Computed values

r2SCAN+rVV10 predicts that trigonal Mg5Li2Ge2Te8 (space group P-3m1, trigonal) has a volume of 25.6 Å³/atom. r2SCAN+U+rVV10 predicts that tetragonal MnRb2Br4 (space group I4/mmm, tetragonal) has a volume of 33.9 Å³/atom. r²SCAN gives orthorhombic Cu2KS2 (space group Pnnm, orthorhombic) a volume of 24.0 Å³/atom. r²SCAN predicts that hexagonal PbCdYb (space group P-62m, hexagonal) has a volume of 27.1 Å³/atom. r2SCAN+rVV10 gives hexagonal Ba4OBr3Cl3 (space group P6_3mc, hexagonal) a volume of 31.0 Å³/atom. PBEsol gives Rb2LiAlF6 (space group Fm-3m) a volume of 13.1 Å³/atom. r²SCAN gives rhombohedral Al2CaP2 (space group R-3m, rhombohedral) a volume of 21.4 Å³/atom. r²SCAN gives ZnTi2N MAX phase a volume of 13.0 Å³/atom. r²SCAN predicts that CsLiCd2Bi2 (space group P-3m1) has a volume of 33.1 Å³/atom. r2SCAN+rVV10 gives orthorhombic TlRbCl (space group Pmma, orthorhombic) a volume of 31.1 Å³/atom. PBEsol gives cubic AuLi2Te (space group Fm-3m, cubic) a volume of 17.6 Å³/atom. r²SCAN gives YAcSe2 (space group R3m) a volume of 28.1 Å³/atom. r2SCAN+rVV10 gives cubic AlTcTb2 (space group Fm-3m, cubic) a volume of 21.6 Å³/atom. r²SCAN gives tetragonal Be2CuBS4 (space group I-4, tetragonal) a volume of 14.3 Å³/atom. r²SCAN predicts that rhombohedral CsGeF3 (space group R3m, rhombohedral) has a volume of 21.3 Å³/atom. r2SCAN+rVV10 predicts that CaCl2-type CaBr2 (space group Pnnm, orthorhombic) has a volume of 32.1 Å³/atom. Measurements on CaBr2 (Pnnm) find a volume of 32.74 Å³/atom (diffraction).